Computed values

Q: What does DFT-HSE06 give for Al4GaN2As3 (I-4m2, #119) (12 GPa)?
A: The calculated E_gap is 0.16 eV.

Task: estimate the DFT-HSE06 result for CsGeO6Cl (P312, #149) (ε_[11-20] = +0.8%, uniaxial).
Answer: calculated E_gap 4.16 eV

Q: What does BLYP give for TaScCa2O6 (P4/mmm, #123) (in the Sr2ScTaO6 lattice)?
A: The calculated E_gap is 2.13 eV.

Task: estimate the PBEsol+DMFT result for NiGe3S2Te2 (R-3m, #166) (in the SnGe3S2Te2 lattice).
Answer: calculated E_gap 0.00 eV

Task: estimate the SOGGA11 result for M-type TaLuO4 (ε_biax = +1% in the (001) plane).
Answer: calculated E_gap 4.46 eV

Q: What does r2SCAN+SOC give for Nb6ZnBi2 (P-62m) (on the lattice of Zr6ZnBi2)?
A: The calculated E_gap is 0.00 eV.

Q: What does LDA+U give for FeNa2GeS4 (C2, #5) (120° magnetic spiral)?
A: The calculated E_gap is 1.73 eV.

Q: What does WC give for CsPbI3 (Cmcm)?
A: The calculated E_gap is 2.22 eV.

Q: What does DFT (LDA) give for Ta2Sr2O7 (Cmc21, #36) (ε_biax = +1% in the (001) plane)?
A: The calculated E_gap is 2.75 eV.
Measurements on unstrained Ta2Sr2O7 (Cmcm) find a band gap of 4.6 eV.

Task: estimate the PBEsol+DMFT result for Ni2PtCo2Mn3 (Fmm2, #42) ((001) in-plane biaxial strain of +2.4%, no out-of-plane cell relaxation).
Answer: calculated E_gap 0.00 eV

Q: What does sX-LDA give for C2I4O2Pt2 (C2/c) (-1.6% biaxial strain in the (010) plane)?
A: The calculated E_gap is 2.11 eV.

Q: What does DFT-HSE06 give for CuLaSe (P4/nmm, #129) (in the LaAuSe lattice)?
A: The calculated E_gap is 0.00 eV.

Task: estimate the DFT-HSE06 result for BaCu2InSe3S (Cm).
Answer: calculated E_gap 0.00 eV

Task: estimate the DFT-PBEsol result for AgRb5O2Te (P4/mmm, #123) (in the Cs5AgO2Te lattice).
Answer: calculated E_gap 1.08 eV

Task: estimate the DFT-HSE06 result for wurtz-stannite CdAg2GeS4.
Answer: calculated E_gap 1.80 eV
Measurements on CdAg2GeS4 (orthorhombic) find a band gap of 2.32 eV.

Q: What does DFT-HSE06 give for Zr8Lu (P6/mmm, #191)?
A: The calculated E_gap is 0.00 eV.

Q: What does optPBE-vdW give for Sn2Co3 (P4/mmm, #123) (in the Co3Ga2 lattice)?
A: The calculated E_gap is 0.00 eV.

Q: What does DFT-r2SCAN give for Ni9AuSn2 (P-3m1)?
A: The calculated E_gap is 0.00 eV.

Task: estimate the DFT-HSE06 result for orthorhombic ZnSiN2 (Pna21) (+4.5% shear strain between [001] and [100]).
Answer: calculated E_gap 4.78 eV

Q: What does DFT-HSE06 give for NaAg2ScCl6 (R3)?
A: The calculated E_gap is 4.22 eV.

Task: estimate the DFT-HSE06 result for AlCuS2 (P42/m, #84).
Answer: calculated E_gap 4.36 eV
In the lab, AlCuS2 (chalcopyrite, I-42d) shows a band gap of 3.5 eV (direct).

Task: estimate the DFT-HSE06 result for FeNaRb2Br6 (Immm, #71) (moments aligned in the same direction).
Answer: calculated E_gap 2.32 eV

Task: estimate the rVV10 result for C18H12Br4 (P-1, #2) (4 GPa).
Answer: calculated E_gap 1.07 eV

Q: What does DFT-HSE06 give for AuRbSe (Cmcm, #63) (ε_biax = -1% in the (001) plane)?
A: The calculated E_gap is 2.71 eV.